r2SCAN+D3(BJ) gives monoclinic ZrSSe (space group C2/m) a volume of 24.3 Å³ per atom.
PET-OMAD-S (machine-learned potential) gives rhombohedral Nb$_{2}$Cd$_{3}$SbP$_{3}$ (space group R3m) a volume of 22.8 Å³ per atom.
WC gives cubic NaLiZn$_{3}$Te$_{4}$ (space group P-43m) a volume of 27.1 Å³ per atom.
SevenNet-l3i5 (machine-learned potential) gives hexagonal Zr$_{3}$Cu$_{4}$Si$_{2}$ (space group P-62m) a volume of 15.6 Å³ per atom. In the lab, it shows a volume of 15.55 Å³/atom (diffraction).
PET-OMat-S (machine-learned potential) gives tetragonal Cu$_{2}$As (space group P4/nmm) a volume of 14.3 Å³ per atom. In the lab, it shows a volume of 14.21 Å³/atom (diffraction).
r2SCAN predicts that cubic CdHg$_{3}$Te$_{4}$ (space group P-43m) has a volume of 35.5 Å³ per atom.
GFN1-xTB (tight binding) gives SiSn (space group Fm-3m) a volume of 19.6 Å³ per atom.
PBE gives orthorhombic WSi$_{2}$ (space group Fmmm) a volume of 13.7 Å³ per atom. As measured, WSi2 (I4/mmm) has a volume of 13.48 Å³/atom (diffraction).
PBE gives hexagonal Ni$_{4}$InSb (space group P-6m2) a volume of 14.1 Å³ per atom.
PET-OMat-S (machine-learned potential) gives cubic MgZn$_{3}$O$_{4}$ (space group Pm-3m) a volume of 10.1 Å³ per atom.
PBE gives InAg (space group P4/mmm) a volume of 21.3 Å³ per atom.
PBEsol gives trigonal MgHg$_{2}$ZnS$_{4}$ (space group P3m1) a volume of 23.1 Å³ per atom.
LDA predicts that tetragonal EuTiO$_{3}$ (space group I4/mcm) has a volume of 11.2 Å³ per atom. Experiment gives EuTiO3 (Pm-3m) a volume of 11.91 Å³/atom (diffraction).
PBEsol predicts that rock-salt InN (space group Fm-3m) has a volume of 12.6 Å³ per atom. Experiment gives InN (P63mc) a volume of 15.39 Å³/atom (diffraction).
MACE-MPA-0+D3(BJ) (machine-learned potential) gives rhombohedral CsRbClI (space group R3m) a volume of 44.6 Å³ per atom.
LDA predicts that MnSiSb2 (space group P3m1) has a volume of 25.3 Å³ per atom.
LDA predicts that A15 Nb$_{3}$Ga has a volume of 16.4 Å³ per atom. As measured, it has a volume of 17.21 Å³/atom (diffraction).
PBE predicts that rhombohedral Al$_{5}$P$_{3}$As$_{2}$ (space group R3m) has a volume of 21.9 Å³ per atom.
PBE gives monoclinic Ti$_{2}$Nb$_{5}$ (space group C2/m) a volume of 17.8 Å³ per atom.
PBE gives orthorhombic TiRuO$_{4}$ (space group Cmmm) a volume of 10.8 Å³ per atom.
PET-MAD-S 1.6 (machine-learned potential) predicts that Ga2Al3As5 (space group R3m) has a volume of 22.9 Å³ per atom.
PET-OMat-S (machine-learned potential) predicts that tetragonal Mo$_{4}$MnPtNi$_{2}$ (space group P4/mmm) has a volume of 13.7 Å³ per atom.
PBEsol predicts that monoclinic Ba$_{3}$SrHg$_{2}$Bi$_{4}$ (space group Cm) has a volume of 37.6 Å³ per atom.
PET-MAD-S 1.6 (machine-learned potential) gives SnGe (space group R-3m) a volume of 29.0 Å³ per atom.
PBEsol predicts that orthorhombic SnSi$_{3}$ (space group Pmma) has a volume of 22.9 Å³ per atom.
MACE-MPA-0 (machine-learned potential) gives HfNbO₄ (hafnium niobium oxide) (space group P2₁/c) a volume of 12.5 Å³ per atom.
PET-OMAD-S+D3(BJ) (machine-learned potential) gives trigonal Ga$_{5}$AlN$_{6}$ (space group P31m) a volume of 11.0 Å³ per atom.
PET-MAD-S 1.6 (machine-learned potential) predicts that monoclinic K$_{8}$Sb$_{5}$P (space group Cm) has a volume of 38.2 Å³ per atom.
PET-MAD-S 1.6 (machine-learned potential) gives orthorhombic Pd$_{3}$B (space group Pnma) a volume of 12.8 Å³ per atom. In the lab, it shows a volume of 12.49 Å³/atom (diffraction).
SevenNet-0 (machine-learned potential) predicts that α-MoSi2 (space group I4/mmm) has a volume of 13.6 Å³ per atom. When it is measured, the volume is 13.42 Å³/atom (diffraction).
PET-OMat-S (machine-learned potential) predicts that monoclinic Si$_{7}$Ge (space group Cm) has a volume of 20.8 Å³ per atom.
PBEsol gives orthorhombic PdSi a volume of 14.5 Å³ per atom. Experimentally, it has a volume of 14.51 Å³/atom (diffraction).